Computed values

β-HgS (F-43m), on the lattice of CdS / LAK (remark: without LO-TO splitting) / maximum zone-center phonon frequency (no LO-TO splitting): 150 cm⁻¹ [experiment: HgS (F-43m): highest zone-centre phonon 177 cm⁻¹ (film, optical spectra)]
L10 GaTi (P4/mmm), +2.4% biaxial strain in the (001) plane / PBE (remark: without LO-TO splitting) / maximum zone-center phonon frequency (no LO-TO splitting): 237 cm⁻¹
monoclinic FeNa$_{2}$O$_{4}$V (C2/m) / SevenNet-0 (machine-learned potential) (remark: without LO-TO splitting) / maximum zone-center phonon frequency (no LO-TO splitting): 514 cm⁻¹
LiAuAgAl (F-43m) / PET-OMat-S (machine-learned potential) (remark: without LO-TO splitting) / maximum zone-center phonon frequency (no LO-TO splitting): 344 cm⁻¹
CdS (P3m1) / PBE (remark: without LO-TO splitting) / maximum zone-center phonon frequency (no LO-TO splitting): 281 cm⁻¹ [experiment: CdS (F-43m): highest zone-centre phonon 246 cm⁻¹ (film, 4.1 nm, 100 K, in situ resonant Raman)]
1T-NbSe$_{2}$ (P$\bar{3}$m1) / PBE+D3(BJ) (remark: without LO-TO splitting) / maximum zone-center phonon frequency (no LO-TO splitting): 310 cm⁻¹
orthorhombic AlCoMoTi (Pmmm), +3% biaxial strain in the (010) plane, other dimensions held / PET-OMat-S (machine-learned potential) (remark: without LO-TO splitting) / maximum zone-center phonon frequency (no LO-TO splitting): 334 cm⁻¹
tetragonal BiIO$_{2}$Th$_{2}$ (P4mm) / r²SCAN (remark: doubtful: it relaxed to a cell whose proportions differ from the given one's by over 8%; without LO-TO splitting) / maximum zone-center phonon frequency (no LO-TO splitting): 427 cm⁻¹
CaI$_{8}$Pb$_{3}$, 2D sheet, +0.75% biaxial strain in its plane / PBE (remark: without LO-TO splitting) / maximum zone-center phonon frequency (no LO-TO splitting): 161 cm⁻¹
orthorhombic ordered Ge$_{0.5}$Si$_{0.5}$O$_{2}$ (Cmmm), +2.25% shear strain between [001] and [100] / rigid-ion Morse (force field) (remark: without LO-TO splitting) / maximum zone-center phonon frequency (no LO-TO splitting): 1004 cm⁻¹
PbSrHfTiO6 (F-43m) / MACE-MPA-0 (machine-learned potential) (remark: without LO-TO splitting) / maximum zone-center phonon frequency (no LO-TO splitting): 796 cm⁻¹
BN, 2D sheet, +1.6% biaxial strain in its plane / PBE (remark: without LO-TO splitting) / maximum zone-center phonon frequency (no LO-TO splitting): 1255 cm⁻¹
gray selenium (Se), at 2 GPa / PET-MAD-S 1.6+D3(BJ) (machine-learned potential) (remark: without LO-TO splitting) / maximum zone-center phonon frequency (no LO-TO splitting): 210 cm⁻¹ [experiment: Se (P3221) at ambient pressure: highest zone-centre phonon 237 cm⁻¹ (Raman-active A1 mode)]
AgCuHgI4 (P222), +2.4% biaxial strain in the (100) plane, other dimensions held / GFN1-xTB (tight binding) (remark: without LO-TO splitting) / maximum zone-center phonon frequency (no LO-TO splitting): 171 cm⁻¹
CLYC (Cl$_{6}$Cs$_{2}$LiY), -1.6% uniaxial strain along [001] / PBE (remark: without LO-TO splitting) / maximum zone-center phonon frequency (no LO-TO splitting): 268 cm⁻¹
orthorhombic AgIrRu$_{2}$ (Pmm2) / PET-OMAD-S (machine-learned potential) (remark: without LO-TO splitting) / maximum zone-center phonon frequency (no LO-TO splitting): 251 cm⁻¹
ZrGa3 (I4/mmm) / PBE (remark: without LO-TO splitting) / maximum zone-center phonon frequency (no LO-TO splitting): 239 cm⁻¹
L12 Au$_{3}$Ni (Pm$\bar{3}$m) / r²SCAN (remark: without LO-TO splitting) / maximum zone-center phonon frequency (no LO-TO splitting): 167 cm⁻¹
cubic ordered Zr$_{0.5}$Ti$_{0.5}$ (Pm$\bar{3}$m) / LDA (remark: without LO-TO splitting) / maximum zone-center phonon frequency (no LO-TO splitting): 209 cm⁻¹
cubic Co$_{3}$Fe$_{4}$Pd (Im$\bar{3}$m) / SevenNet-l3i5 (machine-learned potential) (remark: without LO-TO splitting) / maximum zone-center phonon frequency (no LO-TO splitting): 238 cm⁻¹
SbB5N6 (R32) / GFN1-xTB (tight binding) (remark: without LO-TO splitting) / maximum zone-center phonon frequency (no LO-TO splitting): 1523 cm⁻¹
trigonal ordered In$_{0.5}$Ga$_{0.5}$S$_{0.5}$Se$_{0.5}$ (P3m1), +3.6% biaxial strain in the (0001) plane / PBE+D3(BJ) (remark: without LO-TO splitting) / maximum zone-center phonon frequency (no LO-TO splitting): 279 cm⁻¹
B32 LiZn / PBEsol (remark: without LO-TO splitting) / maximum zone-center phonon frequency (no LO-TO splitting): 419 cm⁻¹
tetragonal ordered GeSe$_{0.5}$Te$_{0.5}$ (P4/mmm), at 0.5 GPa / AM05 (remark: without LO-TO splitting) / maximum zone-center phonon frequency (no LO-TO splitting): 101 cm⁻¹